Formula & Space group & System & Theory & Remark & Result & expt. \\
\hline
CaGa₂S₄ & Cccm, #66 & - & r2SCAN+rVV10 & - & shear modulus 29 GPa; modulus of elasticity 71 GPa & - \\
NiMo₆Te₈ & P1, #1 & - & r2SCAN & - & magnetization M 0.00 Bohr magnetons per atom & - \\
AgZnGaTe3 & Cm & - & r2SCAN & - & volume per atom 30.0 A^3/atom & - \\
SrCa(CO3)2 & Pmc21 & - & r2SCAN+rVV10 & - & calculated VBM–CBM gap 4.99 eV & - \\
Gd₂AgSi₃ & Fddd, #70 & - & r2SCAN+rVV10 & - & volume per atom 20.0 A^3/atom & - \\
Cs2SnP2 & Ibam & - & r2SCAN & - & calculated VBM–CBM gap 1.62 eV & - \\
NdBiAl₂O₆ & Imm2, #44 & - & HSE06 & 4f moments left out & magnetization M 0.00 Bohr magnetons per atom & - \\
Pt₂AgIn & P4/mmm, #123 & - & r2SCAN & - & volume per atom 16.7 A^3/atom & - \\
MgMnTe₂ & P-4m2, #115 & - & HSE06 & - & calculated E_g (direct) 3.23 eV & - \\
Tl₂Te₅ & C2/m, #12 & - & HSE06 & - & calculated VBM–CBM gap 0.07 eV & - \\
Nb₅Os & Cmmm, #65 & - & r2SCAN & - & volumetric mass density 10.57 g/cm3; E_hull (compound itself excluded from the hull) -7 meV per atom; cohesion energy 6.94 eV per atom; DOS at the Fermi level 0.66 per eV per atom & - \\
Sc₈ZrN₆ & R-3, #148 & B interstitial defect & r2SCAN & - & single-atom boron binding energy in the host 0.61 eV; relaxation volume of one B interstitial 5.8 Å3; M_tot(host cell + one B atom) − M_tot(host cell) 0.00 Bohr magnetons & - \\
Cu2CdSnTe3S & Cm & - & HSE06 & - & magnetization M 0.00 Bohr magnetons per atom & - \\
Cu₄AgZn₅ & P4/mmm, #123 & H interstitial defect & r2SCAN & - & M_tot(host cell + one H atom) − M_tot(host cell) 0.00 Bohr magnetons & - \\
Gd3AsS2 & P-3m1 & - & r2SCAN+rVV10 & - & equilibrium crystal shape (ECS) elongation 1; flatness of the Wulff construction 1.01; Wulff area fraction of the main facet family 99 %; ⟨γ⟩_Wulff 0.89 J/m²; formation energy of a 5-nanometer particle -1.956 eV per atom; sphericity of the equilibrium crystal shape 0.81 & - \\
LaPtAl₄ & Cmcm, #63 & - & r2SCAN+rVV10 & - & bulk elastic modulus 93 GPa & - \\
LiCN & Pnma, #62 & - & r2SCAN & - & volume per atom 17.6 A^3/atom & volume 17.69 Å³/atom (diffraction) \\
BeB₂C₂ & Pmmn, #59 & - & r2SCAN & - & volume per atom 7.8 A^3/atom & - \\
Ca7Pd8InTe8O48 & P1 & - & r2SCANh & - & E_form -1.44 eV per atom & - \\
Mn₂Fe₃Al₄(10-13) surface & P-3m1, #164 & - & r2SCAN & - & r²SCAN ΔE_ads(O) -1.535 eV & - \\
Y₂Sc₂Ga₂O & I4/mmm, #139 & - & r2SCAN & - & volumetric mass density 4.95 g/cm3; E_hull (compound itself excluded from the hull) -61 meV per atom; cohesion energy 5.01 eV per atom; DOS at the Fermi level 0.21 per eV per atom & - \\
Nd₂Pd₅Ge₂ & P4/mmm, #123 & - & r2SCAN & - & volumetric mass density 9.61 g/cm3; E_hull (compound itself excluded from the hull) 21 meV per atom; DOS at the Fermi level 0.36 per eV per atom & - \\
In₂Ti₂O₇ & Fd-3m, #227 & - & r2SCAN+rVV10 & - & shear modulus 71 GPa; modulus of elasticity 192 GPa & - \\
K₃AgF₆ & P2₁/c, #14 & - & r2SCAN & the magnetic order is undecided & magnetization M 0.20 Bohr magnetons per atom & - \\